Computed values

Ti2RuZn in P4/mmm, -2% uniaxial strain along [001]
functional: DFT (PBEsol)
wavenumber of the lowest-lying optical phonon at the Brillouin zone centre (negative if imaginary): 160.1 cm^-1

Ga2AlNSb2 in P3m1
functional: DFT-LDA
ΔH_f: 0.09 eV per atom

Cs2NaLi3F6 in C2
functional: DFT (PBEsol)
ΔH_f: -2.77 eV per atom

Pt2ZnAl in P4/mmm
functional: r2SCAN meta-GGA
ΔH_f: -0.84 eV per atom

Ni2As in Fm-3m
functional: HSE06 hybrid DFT
calculated band gap E_g: 0.00 eV

MgZrZn in P4/nmm, +1.2% biaxial strain in the (001) plane
functional: PET-MAD-S 1.6 (machine-learned potential)
remark: doubtful: it relaxed to a cell whose proportions differ from the given one's by over 8%
wavenumber of the lowest-lying optical phonon at the Brillouin zone centre (negative if imaginary): 85.29 cm^-1

Sc4InN5 in I4/m
functional: r²SCAN+rVV10
calculated direct band gap: 1.817 eV

BaPb2V6O18 in C2, +3% shear strain between [001] and [010]
functional: HSE06 hybrid DFT
wavenumber of the lowest-lying optical phonon at the Brillouin zone centre (negative if imaginary): 23.11 cm^-1

Li2RaPbSe4 in I-42m
functional: HISS
remark: without LO-TO splitting
highest phonon wavenumber at q = 0 (without LO–TO splitting): 284 cm^-1

LaScRu in P4/nmm
functional: PET-MAD-S 1.6 (machine-learned potential)
remark: doubtful: it relaxed to a cell whose proportions differ from the given one's by over 8%
shear modulus (VRH average): 13.70 GPa
E_Hill: 38.38 GPa
C11: 67.26 GPa
C12: 50.47 GPa
C13: 70.28 GPa
C33: 132.3 GPa

Al7P2AsSb4 in R3m
functional: vdW-DF-C09
remark: doubtful: it includes the strain energy of another functional's geometry
ΔH_f: -0.26 eV per atom

Cs3F2Cl in P-3m1
functional: PET-MAD-S 1.6 (machine-learned potential)
ΔH_f: -2.65 eV per atom

Au4Al3 in I4/mmm, +1.8% shear strain between [110] and [001]
functional: HSE06 hybrid DFT
density of electronic states g(E) within roughly 0.2 eV on either side of the Fermi level: 0.102 states/eV per atom
ΔE vs. the undeformed cell: 0.809 meV/atom
stress in shear: 0.882 GPa

Zn2Hg2STe3 in R3m
functional: MACE-MPA-0 (machine-learned potential)
remark: without LO-TO splitting
highest phonon wavenumber at q = 0 (without LO–TO splitting): 253 cm^-1

CdPb3S3Se in R3m, on the lattice of CdHg3S3Se
functional: r2SCAN meta-GGA
remark: doubtful: a control may not isolate what it is meant to, or may not be quite as described
wavenumber of the lowest-lying optical phonon at the Brillouin zone centre (negative if imaginary): -51.42 cm^-1

MgMnCo2 in P4/mmm
functional: PET-OMat-S (machine-learned potential)
wavenumber of the lowest-lying optical phonon at the Brillouin zone centre (negative if imaginary): 191.0 cm^-1

MgScIrGe in F-43m
functional: DFT (PBEsol)
volume per atom: 15.7 Å3/atom

Cd2Hg4SeS5 in Cm
functional: HSE06 hybrid DFT
calculated band gap E_g: 0.93 eV

CuScCl4 in I-4
functional: DFT (PBEsol)
ΔH_f: -1.51 eV per atom

MgSiAsP in I212121
functional: DFT (PBEsol)
remark: without LO-TO splitting
highest phonon wavenumber at q = 0 (without LO–TO splitting): 464 cm^-1

YZrIr2Al in I-4m2, -1.2% uniaxial strain along [001]
functional: HSE06 hybrid DFT
wavenumber of the lowest-lying optical phonon at the Brillouin zone centre (negative if imaginary): 86.31 cm^-1

Cd2HgSeS2 in Imm2
functional: r2SCAN meta-GGA
volume per atom: 26.7 Å3/atom

chalcopyrite CdSiP2, +1.5% uniaxial strain along [100]
functional: PET-OMAD-S (machine-learned potential)
remark: without LO-TO splitting
highest phonon wavenumber at q = 0 (without LO–TO splitting): 470 cm^-1

Ga2Al2AsP2Sb in Cmm2
functional: DFT-LDA
volume per atom: 22.4 Å3/atom

GaSiIO6 in P312
functional: DFT (PBEsol)
volume per atom: 10.0 Å3/atom

CaZn2GaAl in F222
functional: optPBE-vdW
density of electronic states g(E) within roughly 0.4 eV on either side of the Fermi level: 0.355 states/eV per atom

InAlGe2 in P4/mmm
functional: r²SCAN-L
remark: doubtful
density of electronic states g(E) within roughly 0.2 eV on either side of the Fermi level: 0.385 states/eV per atom
Fermi velocity averaged over the Fermi surface: 10.31 10⁵ m/s

PbGeSn2S3Se in Pm
functional: SOGGA
volume per atom: 23.7 Å3/atom

NaBeP in P-6m2
functional: HSE06 hybrid DFT
calculated band gap E_g: 1.30 eV

Ta3Cu2 in I4/mmm
functional: EAM (force field)
wavenumber of the lowest-lying optical phonon at the Brillouin zone centre (negative if imaginary): 86.58 cm^-1

B5N3PAs in Imm2
functional: mBEEF
electron effective mass m*: 0.34 m_e

chalcopyrite CuAlS2 in I-42d, at 2 GPa
functional: PET-MAD-S 1.6 (machine-learned potential)
volume per atom: 17.9 Å3/atom
expt.: CuAlS2 (I-42d) at ambient pressure: volume = 18.57 Å³/atom (diffraction)